Calculated properties

[HSE06@PBE] alpha-quartz silica, (0001) surface, 5.5 Å thin film: calculated Eg^dir = 5.615 eV [experiment: bulk SiO2 (P42/mnm): optical gap = 8.75 eV (single crystal, 290 K, optical absorption threshold)]
[GLLB-SC] SnGeSe2 [Pmc21], 2D sheet, 2 ML: calculated Eg^dir = 1.611 eV
[HSE06@PBE] trigonal lithium niobate, (11-20) surface, 10.3 Å thin film: calculated Eg^dir = 5.050 eV [experiment: bulk LiNbO3 (R3c): smallest direct gap = 4.3 eV (single crystal, 298 K, direct transition)]
[HSE06 hybrid DFT] YScN2 [P4/nmm], (100) surface, 6.7 Å thin film: calculated Eg^dir = 1.826 eV
[r2SCAN+D3(BJ)] In5GaSe6 [Cm], 2D sheet, 1-layer slab: calculated Eg^dir = 2.077 eV
[HSE06@PBE] SnGeO4 [Cmmm], (010) surface, 13.1 Å thin film: calculated Eg^dir = 2.583 eV
[r2SCAN+D3(BJ)] InS [P63/mmc]: calculated Eg^dir = 1.218 eV [experiment: InS (Pnnm): smallest direct gap = 2.45 eV (single crystal, 290 K, electroreflectance)]
[DFT (PBEsol)] Al2AsSb [R3m], (11-20) surface, 6.3 Å thin film (remark: doubtful: the gap is so narrow that the bands may be crossed or inverted): calculated Eg^dir = 0.137 eV